DFT results

| Formula | Space group | Case | experiment | Functional | Remark | Result |
|---|---|---|---|---|---|---|
| CuLa2Si | #123 | - | - | MACE-MPA-0 (machine-learned potential) | - | elastic stiffness coefficient c44 19.52 GPa; Poisson's ratio (Voigt–Reuss–Hill average) 0.426 |
| rock salt TiN | #225 | - | C44 = 170 GPa (cubic), Poisson's ratio = 0.25, longitudinal speed of sound = 9.4 km/s (Brillouin scattering), transverse speed of sound = 5.72 km/s (Brillouin scattering), Debye temperature = 636 K (rock-salt (B1)) | PBEsol | - | elastic stiffness coefficient c44 168.2 GPa; Poisson's ratio (Voigt–Reuss–Hill average) 0.232; longitudinal wave velocity of the polycrystalline aggregate 10.17 km/s; vt (polycrystal) 6.010 km/s; elastic Debye temperature θD 941.6 K |
| fcc Ir | #225 | - | C44 = 270 GPa (0 K), Poisson's ratio = 0.26 (fcc, 293 K), longitudinal speed of sound = 5.38 km/s (298 K), transverse speed of sound = 3050 m/s (fcc), Debye temperature = 425 K (fcc, 0 K) | PBEsol | - | elastic stiffness coefficient c44 280.9 GPa; Poisson's ratio (Voigt–Reuss–Hill average) 0.243; longitudinal wave velocity of the polycrystalline aggregate 5.607 km/s; vt (polycrystal) 3.267 km/s; elastic Debye temperature θD 446.7 K |
| Sn2CdMgO6 | #146 | - | - | SevenNet-l3i5 (machine-learned potential) | - | elastic stiffness coefficient c44 42.87 GPa; Poisson's ratio (Voigt–Reuss–Hill average) 0.317; longitudinal wave velocity of the polycrystalline aggregate 5.752 km/s; vt (polycrystal) 2.975 km/s; elastic Debye temperature θD 426.2 K |
| In2PSb | #115 | - | - | MACE-MPA-0 (machine-learned potential) | - | elastic stiffness coefficient c44 26.68 GPa; Poisson's ratio (Voigt–Reuss–Hill average) 0.328; HV (empirical estimate) 2.876 GPa; longitudinal wave velocity of the polycrystalline aggregate 3.828 km/s; vt (polycrystal) 1.935 km/s; elastic Debye temperature θD 205.1 K |
| ZrZnCu2S4 | #121 | - | - | PET-OMAD-S (machine-learned potential) | - | elastic stiffness coefficient c44 22.45 GPa |
| AlGaInN3 | #156 | - | - | PET-OMat-S (machine-learned potential) | - | elastic stiffness coefficient c44 71.98 GPa |
| BaF2 | #189 | - | - | PET-OMAD-S (machine-learned potential) | - | elastic stiffness coefficient c44 24.53 GPa |
| Sn2ZrBa3O9 | #164 | - | - | MACE-MPA-0 (machine-learned potential) | - | elastic stiffness coefficient c44 84.00 GPa |
| cinnabar CdTe | P3121 | on the lattice of HgTe | unstrained CdTe (F-43m): longitudinal speed of sound = 3.08 km/s; unstrained CdTe (phase not stated): Debye temperature = 158 K (bulk value); unstrained CdTe (zincblende, F-43m): Poisson's ratio = 0.41, transverse speed of sound = 1.7 km/s (300 K) | SevenNet-0 (machine-learned potential) | doubtful | elastic stiffness coefficient c44 9.50 GPa; Poisson's ratio (Voigt–Reuss–Hill average) 0.356; longitudinal wave velocity of the polycrystalline aggregate 2.905 km/s; vt (polycrystal) 1.373 km/s; elastic Debye temperature θD 143.2 K |
| Sn2ZrAu2Ca | #160 | - | - | SevenNet-l3i5 (machine-learned potential) | - | elastic stiffness coefficient c44 19.58 GPa; Poisson's ratio (Voigt–Reuss–Hill average) 0.366; longitudinal wave velocity of the polycrystalline aggregate 3.291 km/s; vt (polycrystal) 1.510 km/s; elastic Debye temperature θD 174.1 K |
| Ni6FeMn | #123 | - | - | MEAM (force field) | - | elastic stiffness coefficient c44 105.6 GPa |